Computed values

We ran PET-OMat-S (machine-learned potential) on Si6Sn5Ge in P31m, no. 157 and found that its longitudinal wave velocity of the polycrystalline aggregate is 4.924 km s⁻¹, its transverse wave speed c_T in a polycrystalline solid is 2.929 km s⁻¹ and its θ_D from elastic constants is 322.5 K.
We ran DFT (PBE) on ordered CaBe2As0.5P1.5 in Cm, no. 8 and found that its longitudinal wave velocity of the polycrystalline aggregate is 7.318 km s⁻¹, its transverse wave speed c_T in a polycrystalline solid is 4.426 km s⁻¹ and its θ_D from elastic constants is 572.7 K.
We ran DFT (PBEsol) on zinc-blende GaN and found that its longitudinal wave velocity of the polycrystalline aggregate is 7.344 km s⁻¹, its transverse wave speed c_T in a polycrystalline solid is 4.170 km s⁻¹ and its θ_D from elastic constants is 614.0 K. As measured, GaN (P63mc) has a longitudinal speed of sound of 7.799 km/s (single crystal, average of measured single-crystal elastic constants) and a transverse speed of sound of 4.44 km/s (from the single-crystal elastic constants). As measured, GaN (wurtzite, P63mc) has a Debye temperature of 600 K.
When ordered PbMo0.5W0.5O4 in I-4, no. 82 is calculated with DFT (PBEsol), the longitudinal wave velocity of the polycrystalline aggregate is 3.766 km s⁻¹, the transverse wave speed c_T in a polycrystalline solid is 1.838 km s⁻¹ and the θ_D from elastic constants is 250.7 K.
We ran DFT (PBE) on Ba2Se3S in P1 and found that its longitudinal wave velocity of the polycrystalline aggregate is 3.251 km s⁻¹, its transverse wave speed c_T in a polycrystalline solid is 1.658 km s⁻¹ and its θ_D from elastic constants is 172.4 K.
We ran PBEsol+D3 on cubic antiperovskite Ca3GeO in Pm-3m (remark: doubtful) and found that its longitudinal wave velocity of the polycrystalline aggregate is 6.438 km s⁻¹, its transverse wave speed c_T in a polycrystalline solid is 4.050 km s⁻¹ and its θ_D from elastic constants is 488.4 K.
We ran PET-OMAD-S (machine-learned potential) on ordered In0.25Ga0.25Al0.5As0.25Sb0.75 in Pm, no. 6 and found that its longitudinal wave velocity of the polycrystalline aggregate is 4.082 km s⁻¹, its transverse wave speed c_T in a polycrystalline solid is 2.223 km s⁻¹ and its θ_D from elastic constants is 241.6 K.
When Ti3SiC4 in P-43m, no. 215 is calculated with DFT (PBEsol), the longitudinal wave velocity of the polycrystalline aggregate is 8.060 km s⁻¹, the transverse wave speed c_T in a polycrystalline solid is 3.557 km s⁻¹ and the θ_D from elastic constants is 518.5 K.
When CaMgGe in F-43m, no. 216 is calculated with PET-OMat-S (machine-learned potential), the longitudinal wave velocity of the polycrystalline aggregate is 4.863 km s⁻¹, the transverse wave speed c_T in a polycrystalline solid is 2.918 km s⁻¹ and the θ_D from elastic constants is 323.7 K.
We ran PET-MAD-S 1.6 (machine-learned potential) on Al4B2P5N in P1, no. 1 and found that its longitudinal wave velocity of the polycrystalline aggregate is 8.874 km s⁻¹, its transverse wave speed c_T in a polycrystalline solid is 5.311 km s⁻¹ and its θ_D from elastic constants is 702.3 K.
We ran DFT (PBE) on ZnO in F-43m, no. 216 and found that its longitudinal wave velocity of the polycrystalline aggregate is 5.786 km s⁻¹, its transverse wave speed c_T in a polycrystalline solid is 2.732 km s⁻¹ and its θ_D from elastic constants is 396.4 K. Experimentally, ZnO (P63mc) has a longitudinal speed of sound of 5.96 km/s (Voigt-Reuss-Hill average of measured elastic constants). Experimentally, ZnO (wurtzite, P63mc) has a transverse speed of sound of 2.833 km/s (single crystal, 293 K, Hill average from single-crystal constants, ultrasonic pulse). Experimentally, ZnO (zincite, P63mc) has a Debye temperature of 410 K (from elastic constants).
We ran PET-OMat-S (machine-learned potential) on HfCoSi in F-43m, no. 216 and found that its longitudinal wave velocity of the polycrystalline aggregate is 4.905 km s⁻¹, its transverse wave speed c_T in a polycrystalline solid is 2.491 km s⁻¹ and its θ_D from elastic constants is 329.1 K.
When β-HgS is calculated with DFT (PBEsol), the longitudinal wave velocity of the polycrystalline aggregate is 3.279 km s⁻¹, the transverse wave speed c_T in a polycrystalline solid is 1.447 km s⁻¹ and the θ_D from elastic constants is 165.2 K. Experiment gives HgS (cinnabar, P3121) a longitudinal speed of sound of 2.4 km/s and a transverse speed of sound of 1.27 km/s. Experiment gives HgS (phase not stated) a Debye temperature of 152 K (calorimetric, extrapolated to 0 K).
When In2Ga3As3N2 in C2 is calculated with PET-MAD-S 1.6 (machine-learned potential), the longitudinal wave velocity of the polycrystalline aggregate is 5.031 km s⁻¹, the transverse wave speed c_T in a polycrystalline solid is 2.824 km s⁻¹ and the θ_D from elastic constants is 348.6 K.
We ran r2SCAN meta-GGA on Al3In3SbAs4P in Cm, no. 8 and found that its longitudinal wave velocity of the polycrystalline aggregate is 4.884 km s⁻¹, its transverse wave speed c_T in a polycrystalline solid is 2.732 km s⁻¹ and its θ_D from elastic constants is 305.3 K.
When half-Heusler YPtSb is calculated with DFT (PBE), the longitudinal wave velocity of the polycrystalline aggregate is 4.131 km s⁻¹, the transverse wave speed c_T in a polycrystalline solid is 2.249 km s⁻¹ and the θ_D from elastic constants is 258.3 K. Measurements on it find a longitudinal speed of sound of 4.409 km/s (polycrystal, 92.4% dense, ultrasonic pulse echo), a transverse speed of sound of 2.512 km/s (polycrystal, 92.4% dense, ultrasonic pulse echo) and a Debye temperature of 283 K (polycrystal, 92.4% dense, from elastic constants, from ultrasonic pulse-echo speeds of sound).
When InGa2Al3P6 in Cm, no. 8 is calculated with PET-OMat-S (machine-learned potential), the longitudinal wave velocity of the polycrystalline aggregate is 6.353 km s⁻¹, the transverse wave speed c_T in a polycrystalline solid is 3.638 km s⁻¹ and the θ_D from elastic constants is 431.5 K.
We ran DFT (PBEsol) on ordered Al1.5In0.5S3 in R3, no. 146 and found that its longitudinal wave velocity of the polycrystalline aggregate is 6.653 km s⁻¹, its transverse wave speed c_T in a polycrystalline solid is 3.593 km s⁻¹ and its θ_D from elastic constants is 454.0 K.
When rock-salt CaS is calculated with r2SCAN meta-GGA, the longitudinal wave velocity of the polycrystalline aggregate is 6.801 km s⁻¹, the transverse wave speed c_T in a polycrystalline solid is 4.122 km s⁻¹ and the θ_D from elastic constants is 475.8 K.
When Sn2GeCSi8 in Cm, no. 8 is calculated with PET-OMat-S (machine-learned potential), the longitudinal wave velocity of the polycrystalline aggregate is 5.944 km s⁻¹, the transverse wave speed c_T in a polycrystalline solid is 3.405 km s⁻¹ and the θ_D from elastic constants is 400.2 K.
When cubic BaZrO3 is calculated with MACE-MPA-0 (machine-learned potential), the longitudinal wave velocity of the polycrystalline aggregate is 6.652 km s⁻¹, the transverse wave speed c_T in a polycrystalline solid is 3.788 km s⁻¹ and the θ_D from elastic constants is 503.6 K. Experimentally, it has a Debye temperature of 544 K (from elastic constants, ultrasonic pulse echo).
When diamond (C) is calculated with MACE-MPA-0 (machine-learned potential), the longitudinal wave velocity of the polycrystalline aggregate is 16.02 km s⁻¹, the transverse wave speed c_T in a polycrystalline solid is 10.73 km s⁻¹ and the θ_D from elastic constants is 1951 K. Experimentally, it has a longitudinal speed of sound of 18 km/s (diamond, 293 K), a transverse speed of sound of 12.3 km/s (diamond, derived from measured elastic constants) and a Debye temperature of 1860 K (diamond, approximate value).
When SnGe2Si3N8 in Pm is calculated with PET-OMAD-S (machine-learned potential), the longitudinal wave velocity of the polycrystalline aggregate is 7.413 km s⁻¹, the transverse wave speed c_T in a polycrystalline solid is 4.060 km s⁻¹ and the θ_D from elastic constants is 589.2 K.
We ran PET-MAD-S 1.6 (machine-learned potential) on In6PNAs2Sb2 in Cm, no. 8 and found that its longitudinal wave velocity of the polycrystalline aggregate is 3.949 km s⁻¹, its transverse wave speed c_T in a polycrystalline solid is 2.059 km s⁻¹ and its θ_D from elastic constants is 228.0 K.